DFT results

Q: What does PBE+D3(BJ) give for rock-salt CuCl (remark: doubtful: the result may have an error that comes from the set-up or the analysis)?
A: The shear modulus (Hill average) is 9.94 GPa, the Young's modulus (Hill average) is 28.86 GPa and the Poisson's ratio (Hill average) is 0.452.
As measured, CuCl (F-43m) has a shear modulus of 8.9 GPa and a Young's modulus of 24.8 GPa. As measured, CuCl (zincblende, F-43m) has a Poisson's ratio of 0.396 (Hill average from single-crystal stiffnesses, ultrasonic pulse).

Q: What does PBEsol give for cubic BaTiO3 (Pm-3m, cubic)?
A: The volume is 12.5 Å³/atom.
When it is measured, the volume is 12.86 Å³/atom (diffraction).

Task: estimate the PBE result for FeCoAl2As2 (R-3m) (+2% biaxial strain in the (11-20) plane).
Answer: volume 15.3 Å³/atom

Q: What does SevenNet-l3i5 (machine-learned potential) give for SnGeO4 (Cmmm)?
A: The volume is 11.2 Å³/atom.

Q: What does LDA give for Cd6SeSTe4 (P3) (+2.4% uniaxial strain along [1-100]) (remark: doubtful: the gap is so narrow that the bands may be inverted)?
A: The mean electron effective mass is 0.05 m_e.

Q: What does PBEsol give for ordered Hf0.5Zr0.5S2 (I41/a, tetragonal)?
A: The volume is 20.0 Å³/atom.

Task: estimate the PBEsol result for HfWCN (P4/mmm, tetragonal).
Answer: density of states within about 0.2 eV of the Fermi level 0.397 states/eV per atom and mean Fermi velocity 7.361 10⁵ m/s

Q: What does SevenNet-0 (machine-learned potential) give for L10 TiGa (P4/mmm)?
A: The volume is 15.7 Å³/atom.